First-principles data

* KIn3Cl4 (R3m): r²SCAN+rVV10 cell volume per atom 27 Å^3/atom
* V4RuPt7 (Cmm2): LDA cell volume per atom 14 Å^3/atom
* As2 Ga1 In1 (P-42c, no. 112): r²SCAN+rVV10 cell volume per atom 25 Å^3/atom
* Ac1 Al1 Co1 La1 O6 (P2₁/m, no. 11), NM calculation: r2SCAN cell volume per atom 11 Å^3/atom
* Hf1 O3 Pb1 (R3c, no. 161): r2SCAN cell volume per atom 14 Å^3/atom; vs lab value: Hf1 O3 Pb1 (Pbam): volume = 14.12 Å³/atom (diffraction)
* Ir4 Sc5 Si10 (P4/mbm, no. 127): r2SCAN cell volume per atom 16 Å^3/atom
* Si4 Ti3 Zr1 (Pmmn, no. 59): r2SCAN cell volume per atom 16 Å^3/atom
* In24 O1 Ra28 Se19 (Cm, no. 8): r²SCAN+rVV10 cell volume per atom 36 Å^3/atom
* Ba2MgIr2 (Immm): r²SCAN+rVV10 cell volume per atom 26 Å^3/atom
* Cd1 S1 (R-3, no. 148): r²SCAN+rVV10 cell volume per atom 29 Å^3/atom; vs lab value: Cd1 S1 (F-43m): volume = 24.81 Å³/atom (diffraction)
* Ag3 Al4 Cu1 S16 Si4 (P-4, no. 81): HSE06 cell volume per atom 22 Å^3/atom
* Mg1 Na6 O16 S4 (P1, no. 1): r²SCAN+rVV10 cell volume per atom 12 Å^3/atom; vs lab value: Mg1 Na6 O16 S4 (P21/c): volume = 12.57 Å³/atom (diffraction)
* LuTi5Pt5AuGe6 (Pmm2): r2SCAN cell volume per atom 18 Å^3/atom
* FeAlGe2O7 (P-1): r²SCAN+U cell volume per atom 9 Å^3/atom
* F2 Ni1 Si1 Sm2 (P6₃/mmc, no. 194): r2SCAN cell volume per atom 17 Å^3/atom
* Ag24 Bi1 O32 P7 (I23, no. 197): HSEsol cell volume per atom 14 Å^3/atom
* Ca15 Cu31 O64 Sm1 Sr1 (P1, no. 1): r²SCAN+U cell volume per atom 11 Å^3/atom
* Se9 Sn5 (R-3m, no. 166): r²SCAN+rVV10 cell volume per atom 27 Å^3/atom
* HfZrSiS2 (P4/nmm): r2SCAN cell volume per atom 17 Å^3/atom
* Be2 Mg1 Se1 Te2 (P3m1, no. 156): r²SCAN+rVV10 cell volume per atom 24 Å^3/atom
* As1 Pd1 Sc1 (F-43m, no. 216): r2SCAN cell volume per atom 19 Å^3/atom
* Nb5 S4 Si2 (I4/mcm, no. 140): r2SCAN cell volume per atom 22 Å^3/atom
* Cu7 P4 Ta1 (P-43m, no. 215): r2SCAN cell volume per atom 14 Å^3/atom
* Ir1 Ni2 Pt1 (R-3m, no. 166): r2SCAN cell volume per atom 13 Å^3/atom
* Fe3 Ga2 (I4/mmm, no. 139): r2SCAN cell volume per atom 13 Å^3/atom
* Ba3 Li2 O8 (C2/c, no. 15): HSE06 cell volume per atom 14 Å^3/atom
* Cd4 S1 Te3 (I-42m, no. 121): r2SCAN cell volume per atom 33 Å^3/atom
* O3 Ru1 Sr1 (Pnma, no. 62): r2SCAN cell volume per atom 12 Å^3/atom; vs lab value: volume = 12.08 Å³/atom (diffraction)
* Mn2 V3 (R-3m, no. 166): r2SCAN cell volume per atom 13 Å^3/atom
* C3 La2 O9 (R-3c, no. 167): HSE06 cell volume per atom 19 Å^3/atom
* O2 Si1 (I-42d, no. 122): r2SCAN cell volume per atom 15 Å^3/atom; vs lab value: O2 Si1 (P3221): volume = 12.58 Å³/atom (298 K, diffraction)
* As2 Cu3 La1 (C2/m, no. 12): r2SCAN cell volume per atom 17 Å^3/atom